{"formula": "Sc2MgZn", "sg": "P4/mmm", "xc": "DFT-r2SCAN", "shear modulus [GPa]": 33.2, "modulus of elasticity in tension [GPa]": 84.5, "Poisson coefficient": 0.27, "mass density [g/cm³]": 3.56, "incompressibility K [GPa]": 61.2, "elastic anisotropy (universal index)": 4.3}
{"formula": "Ca2ZnAsP", "sg": "No. 36", "xc": "DFT-r2SCAN", "shear modulus [GPa]": 36.4, "modulus of elasticity in tension [GPa]": 89.9, "Poisson coefficient": 0.23, "mass density [g/cm³]": 3.65, "incompressibility K [GPa]": 55.0, "elastic anisotropy (universal index)": 0.34}
{"formula": "C5H10ErNO8", "sg": "No. 4", "xc": "r2SCAN+rVV10", "shear modulus [GPa]": 16.7, "modulus of elasticity in tension [GPa]": 44.5, "Poisson coefficient": 0.33, "mass density [g/cm³]": 2.87, "incompressibility K [GPa]": 42.6, "elastic anisotropy (universal index)": 0.91}
{"formula": "intermetallic Ca2YAg2", "sg": "No. 127", "xc": "DFT-r2SCAN", "shear modulus [GPa]": 18.8, "modulus of elasticity in tension [GPa]": 49.3, "Poisson coefficient": 0.31, "mass density [g/cm³]": 4.60, "incompressibility K [GPa]": 42.6, "elastic anisotropy (universal index)": 0.61}
{"formula": "yttrium magnesium silicide Y2MgSi2", "sg": "No. 127", "xc": "DFT-r2SCAN", "shear modulus [GPa]": 65.0, "modulus of elasticity in tension [GPa]": 154, "Poisson coefficient": 0.18, "mass density [g/cm³]": 3.94, "incompressibility K [GPa]": 81.0, "elastic anisotropy (universal index)": 0.42}
{"formula": "Hf2Se", "sg": "P63/mmc", "xc": "DFT-r2SCAN", "shear modulus [GPa]": 73.4, "modulus of elasticity in tension [GPa]": 184, "Poisson coefficient": 0.25, "mass density [g/cm³]": 11.6, "incompressibility K [GPa]": 123, "elastic anisotropy (universal index)": 0.43}
{"formula": "lithium hafnium nitride Li2HfN2", "sg": "No. 164", "xc": "DFT-r2SCAN", "shear modulus [GPa]": 129, "modulus of elasticity in tension [GPa]": 299, "Poisson coefficient": 0.16, "mass density [g/cm³]": 7.41, "incompressibility K [GPa]": 140, "elastic anisotropy (universal index)": 0.43}
{"formula": "Y2Ni4GeP3", "sg": "P-4m2", "xc": "DFT-r2SCAN", "shear modulus [GPa]": 59.5, "modulus of elasticity in tension [GPa]": 158, "Poisson coefficient": 0.32, "mass density [g/cm³]": 6.64, "incompressibility K [GPa]": 150, "elastic anisotropy (universal index)": 0.22}
{"formula": "intermetallic Pt2NiIn", "sg": "No. 139", "xc": "DFT-r2SCAN", "shear modulus [GPa]": 63.8, "modulus of elasticity in tension [GPa]": 173, "Poisson coefficient": 0.35, "mass density [g/cm³]": 15.3, "incompressibility K [GPa]": 194, "elastic anisotropy (universal index)": 0.46}
{"formula": "CdZn4Se5", "sg": "I-4m2", "xc": "DFT-r2SCAN", "shear modulus [GPa]": 25.8, "modulus of elasticity in tension [GPa]": 68.0, "Poisson coefficient": 0.32, "mass density [g/cm³]": 5.35, "incompressibility K [GPa]": 62.1, "elastic anisotropy (universal index)": 0.76}
{"formula": "titanium nickel antimonide Ti4NiSb2", "sg": "No. 140", "xc": "DFT-r2SCAN", "shear modulus [GPa]": 59.8, "modulus of elasticity in tension [GPa]": 149, "Poisson coefficient": 0.24, "mass density [g/cm³]": 6.33, "incompressibility K [GPa]": 95.5, "elastic anisotropy (universal index)": 0.05}
{"formula": "ScHf2Zr", "sg": "Imm2", "xc": "DFT-r2SCAN", "shear modulus [GPa]": 57.0, "modulus of elasticity in tension [GPa]": 142, "Poisson coefficient": 0.24, "mass density [g/cm³]": 8.92, "incompressibility K [GPa]": 92.6, "elastic anisotropy (universal index)": 0.01}
{"formula": "barium lanthanum aluminum selenide Ba2LaAlSe5", "sg": "No. 36", "xc": "r2SCAN+rVV10", "shear modulus [GPa]": 19.9, "modulus of elasticity in tension [GPa]": 51.1, "Poisson coefficient": 0.28, "mass density [g/cm³]": 5.08, "incompressibility K [GPa]": 38.3, "elastic anisotropy (universal index)": 0.88}
{"formula": "Ti3SbS8", "sg": "No. 166", "xc": "r2SCAN+rVV10", "shear modulus [GPa]": 21.5, "modulus of elasticity in tension [GPa]": 54.4, "Poisson coefficient": 0.26, "mass density [g/cm³]": 3.43, "incompressibility K [GPa]": 29.0, "elastic anisotropy (universal index)": 9.0}
{"formula": "Ni2PtSb6", "sg": "P-31m", "xc": "DFT-r2SCAN", "shear modulus [GPa]": 66.0, "modulus of elasticity in tension [GPa]": 163, "Poisson coefficient": 0.23, "mass density [g/cm³]": 8.73, "incompressibility K [GPa]": 100, "elastic anisotropy (universal index)": 0.35}
{"formula": "C8H7BaNO5", "sg": "No. 2", "xc": "r2SCAN+rVV10", "shear modulus [GPa]": 11.6, "modulus of elasticity in tension [GPa]": 30.9, "Poisson coefficient": 0.33, "mass density [g/cm³]": 2.52, "incompressibility K [GPa]": 24.4, "elastic anisotropy (universal index)": 7.8}
{"formula": "Zr2MnIr2CuAl2", "sg": "No. 115", "xc": "DFT-r2SCAN", "shear modulus [GPa]": 46.7, "modulus of elasticity in tension [GPa]": 128, "Poisson coefficient": 0.37, "mass density [g/cm³]": 9.74, "incompressibility K [GPa]": 166, "elastic anisotropy (universal index)": 1.5}
{"formula": "C6H3Cl2OTl", "sg": "No. 14", "xc": "r2SCAN+rVV10", "shear modulus [GPa]": 5.4, "modulus of elasticity in tension [GPa]": 14.4, "Poisson coefficient": 0.33, "mass density [g/cm³]": 3.34, "incompressibility K [GPa]": 13.2, "elastic anisotropy (universal index)": 1.1}
{"formula": "potassium indium chloride K3InCl6", "sg": "No. 14", "xc": "r2SCAN+rVV10", "shear modulus [GPa]": 9.9, "modulus of elasticity in tension [GPa]": 25.7, "Poisson coefficient": 0.30, "mass density [g/cm³]": 2.68, "incompressibility K [GPa]": 21.5, "elastic anisotropy (universal index)": 0.18}
{"formula": "titanium telluride TiTe4", "sg": "No. 124", "xc": "r2SCAN+rVV10", "shear modulus [GPa]": 23.5, "modulus of elasticity in tension [GPa]": 57.3, "Poisson coefficient": 0.22, "mass density [g/cm³]": 6.34, "incompressibility K [GPa]": 33.3, "elastic anisotropy (universal index)": 0.88}
{"formula": "YSc5In3", "sg": "P63/mcm", "xc": "DFT-r2SCAN", "shear modulus [GPa]": 41.3, "modulus of elasticity in tension [GPa]": 103, "Poisson coefficient": 0.24, "mass density [g/cm³]": 5.07, "incompressibility K [GPa]": 66.5, "elastic anisotropy (universal index)": 0.17}
{"formula": "intermetallic La2Pd4Zn3Al", "sg": "No. 115", "xc": "DFT-r2SCAN", "shear modulus [GPa]": 15.1, "modulus of elasticity in tension [GPa]": 43.2, "Poisson coefficient": 0.43, "mass density [g/cm³]": 7.94, "incompressibility K [GPa]": 98.3, "elastic anisotropy (universal index)": 1.6}
{"formula": "La2Sn2O7 (lanthanum stannate)", "sg": "No. 227", "xc": "DFT-r2SCAN", "shear modulus [GPa]": 85.6, "modulus of elasticity in tension [GPa]": 221, "Poisson coefficient": 0.29, "mass density [g/cm³]": 6.75, "incompressibility K [GPa]": 173, "elastic anisotropy (universal index)": 0.02, "experimental value": "bulk modulus 190 GPa (polycrystal, ultrasonic resonance)"}
{"formula": "yttrium zinc telluride Y5Zn2Te", "sg": "No. 140", "xc": "DFT-r2SCAN", "shear modulus [GPa]": 33.2, "modulus of elasticity in tension [GPa]": 83.1, "Poisson coefficient": 0.25, "mass density [g/cm³]": 5.53, "incompressibility K [GPa]": 56.0, "elastic anisotropy (universal index)": 0.18}